BiTaSe4 (Pnna, orthorhombic) by PBEsol -> atomic volume 25.7 Å³ per atom
In3GaTe4 (P3m1) by PET-OMat-S+D3(BJ) (machine-learned potential) -> atomic volume 33.8 Å³ per atom
ordered W0.5Mo0.5Pd2 (P4/mmm, tetragonal) by r2SCAN -> atomic volume 15.0 Å³ per atom
S (R-3m, rhombohedral), at a pressure of 1.5 GPa by optB88-vdW -> atomic volume 20.5 Å³ per atom [observed: S (Fddd) at ambient pressure: volume = 25.32 Å³/atom (diffraction)]
NaTlAu2I4 (I222, orthorhombic) by LC-ωPBE -> atomic volume 38.1 Å³ per atom
anticotunnite Mg2Ge by LAK -> atomic volume 20.1 Å³ per atom
IrCo3Ni (Imm2, orthorhombic), (010) biaxial strain, ε = +2% by PET-OMat-S (machine-learned potential) -> atomic volume 11.9 Å³ per atom
MgLa2TiO6 (R-3) by SevenNet-l3i5 (machine-learned potential) -> atomic volume 12.4 Å³ per atom [observed: MgLa2TiO6 (P21/c): volume = 12.10 Å³/atom (diffraction)]
GaAs5Se6Te3 (P3m1), -3% biaxial strain in the (0001) plane by MACE-MPA-0+D3(BJ) (machine-learned potential) -> atomic volume 23.5 Å³ per atom
Pb2Lu2O5 (P4/mmm) by WC -> atomic volume 16.0 Å³ per atom
inverse perovskite Ti3InN, (111) biaxial strain, ε = +1.2% by r2SCAN -> atomic volume 14.8 Å³ per atom
Hf3ZrO8 (P-4m2), -1% biaxial strain in the (110) plane by optB88-vdW -> atomic volume 11.2 Å³ per atom